Calculated properties

CsCr₃F₁₀ in Fm-3m, #225
functional: r2SCAN meta-GGA
largest local spin magnetic moment μ_spin: 3.060 μB

BiScO₃ in R3c, #161, -1% equibiaxial strain in (0001)
functional: HSE06 hybrid DFT
theoretical band gap Eg: 4.22 eV

InGaAl₂O₆ in R3, #146, -2% axial strain in the [0001] direction
functional: r2SCAN meta-GGA
theoretical band gap Eg: 4.00 eV

La2NiLiSb4 in P-4m2
functional: DFT (PBEsol)
electronic DOS in a window of about ±0.2 eV centered on the Fermi energy: 0.392 states/eV per atom

GaBNP in P3m1
functional: rev-vdW-DF2
electronic DOS in a window of about ±0.2 eV centered on the Fermi energy: 0.152 states/eV per atom
Fermi velocity averaged over the Fermi surface: 11.91 10⁵ m/s

ZrSi₃C₄ in P3m1, #156
functional: r2SCAN meta-GGA
hole conductivity effective mass (directional harmonic mean): 2.073 m_e

InSbSe₂Te in R3m, #160
functional: PBE+D3(BJ)
crystallographic density Dx: 6.340 g/cm^3
average nearest-neighbor distance ⟨dNN⟩: 2.823 Å
unit-cell parameter a: 4.115 Å
c: 27.98 Å
mean distance between the indium site and the 6 closest atoms: 2.899 Å

HfWN2 in P-6m2
functional: DFT (PBEsol)
unit-cell parameter a: 2.941 Å
c: 5.669 Å
crystallographic density Dx: 15.26 g/cm^3
average nearest-neighbor distance ⟨dNN⟩: 2.175 Å

CsCl-type TiCo
functional: PET-OMat-S (machine-learned potential)
arithmetic mean of the Voigt and Reuss shear moduli: 61.78 GPa
Young's modulus (Voigt–Reuss–Hill average): 162.6 GPa
C11: 221.6 GPa
C12: 109.7 GPa
C44: 66.01 GPa
VRH Poisson's ratio: 0.316
observed: shear modulus = 54 GPa, Young's modulus = 143 GPa, C11 = 203 GPa (rectangular parallelepiped resonance), C12 = 129 GPa (rectangular parallelepiped resonance), C44 = 68 GPa (rectangular parallelepiped resonance)

monoclinic KO₃Cl
functional: RPBE
ε(0): 6.8
observed: static permittivity = 5.1 (295 K, dielectric measurement at 2 MHz)

MnS in Cmc21, -2.25% uniaxial strain along [100], other dimensions held
functional: DFT (PBE)
average nearest-neighbor distance ⟨dNN⟩: 2.352 Å
shortest S nearest-neighbour distance: 2.352 Å
longest S bond length in the first coordination shell: 2.364 Å

BaCaZr2O6 in I-42m
functional: DFT-LDA
V/N: 13.4 A^3/atom